We ran r2SCAN+rVV10 on Pb₃Zn₂Se₅ (R3m) (+2% (0001) biaxial strain) and found that its calculated E_gap is 1.0 eV. When CaAg₂La (Fm3̄m) is calculated with HSE, the calculated E_gap is 0.0 eV. We ran DFT-LDA on WTe₃Se₈ (R3̄m) (at p = 4 GPa) and found that its calculated E_gap is 0.0 eV. We ran HSE on Si₆GeC₅ (P31m) and found that its calculated E_gap is 2.3 eV. We ran GGA-PBEsol on NaIrS₂ (P6₃/mmc) and found that its calculated E_gap is 0.8 eV. When Ga3NSb2 (I-4m2) is calculated with TM, the calculated E_gap is 0.0 eV. When ScGaN₂ (C2/m) (using the ScInN₂ cell parameters) is calculated with HSE, the calculated E_gap is 2.0 eV. We ran MS2 on Ge₃SeS₅ (R3) and found that its calculated E_gap is 0.8 eV. When silver indium diselenide (AgInSe₂) (R3̄m) (+1.5% (112̄0) biaxial strain) is calculated with r²SCAN, the calculated E_gap is 0.0 eV. When unstrained AgInSe2 (chalcopyrite, I-42d) is measured, the band gap is 1.24 eV (direct). We ran r2SCAN+D3(BJ) on Al3Si (Pm-3m) (on the lattice of Al3Ge) and found that its calculated E_gap is 0.0 eV. When In3GaSe3S (Cm) (at 4 GPa) is calculated with r2SCAN+D3(BJ), the calculated E_gap is 1.1 eV. We ran HSE12s+SOC on SrYAl₄ (F4̄3m) (+1% biaxial strain in (110), no Poisson relaxation) and found that its calculated E_gap is 0.0 eV. When cadmium(II) sulfide (CdS) (R3m) (+1.5% (0001) biaxial strain) is calculated with rVV10, the calculated E_gap is 0.8 eV. When unstrained CdS (phase not stated) is measured, the band gap is 2.4 eV (bulk crystal). When Fr₂KH₃ (I4/mmm) is calculated with HSE, the calculated E_gap is 3.2 eV. When NaLi₂BrI₂ (I4/mmm) (at p = 4 GPa) is calculated with DD-r2SCANH, the calculated E_gap is 6.9 eV. When C40 tantalum digermanide is calculated with vdW-DF3-opt2, the calculated E_gap is 0.0 eV. In experiments on it, the band gap is 0 eV (C40, a metal, no gap). When Hf₂PdSi₂ (Immm) (at p = 3 GPa) is calculated with DFT-LDA, the calculated E_gap is 0.0 eV. We ran DFT-LDA on V₂RhC (R3m) and found that its calculated E_gap is 0.0 eV. When HfZrO (P3m1) is calculated with HSE, the calculated E_gap is 0.0 eV. When V₃Mo (Cmcm) is calculated with vdW-DF-cx, the calculated E_gap is 0.0 eV. When Al₂InGa₂As₅ (Cm) (+2.4% (010) biaxial strain) is calculated with TPSS, the calculated E_gap is 0.5 eV. When Nb3In (P63/mmc) is calculated with HSE, the calculated E_gap is 0.0 eV. In experiments on Nb3In (Pm-3n), the band gap is 0 eV (a metal, no gap). When La₄Se₃O₄ (Amm2) (-1.6% (010) biaxial strain) is calculated with GGA-PBEsol, the calculated E_gap is 1.1 eV. Experiment gives unstrained La4Se3O4 (Amm2) a band gap of 1.89 eV (diffuse reflectance). We ran EV93 on WTiSiGe3 (Amm2) and found that its calculated E_gap is 0.0 eV. We ran TASK on lead sesquioxide (Pb₂O₃) (P2₁/c) (uniaxially strained by +3% along [100]) and found that its calculated E_gap is 1.7 eV. We ran LDA (VWN) on ilmenite-type zinc metagermanate (R3̄) and found that its calculated E_gap is 2.5 eV. When BeCdSe₂ (Pna2₁) is calculated with GGA-PBEsol, the calculated E_gap is 1.8 eV. When In₃AlSe₆ (Cm) is calculated with rVV10, the calculated E_gap is 0.3 eV. We ran MS0 on Sc2AlHg (Fm-3m) and found that its calculated E_gap is 0.0 eV. We ran r2SCAN+D4 on Na₄CsI₅ (Immm) and found that its calculated E_gap is 4.1 eV. We ran LC-ωPBE on Cd₂Hg₂ZnSe₅ (Cm) (-1.5% (001) biaxial strain) and found that its calculated E_gap is 5.3 eV. When VAgZn₂ (P4/mmm) (using the VAgAl₂ cell parameters) is calculated with HSE, the calculated E_gap is 0.0 eV.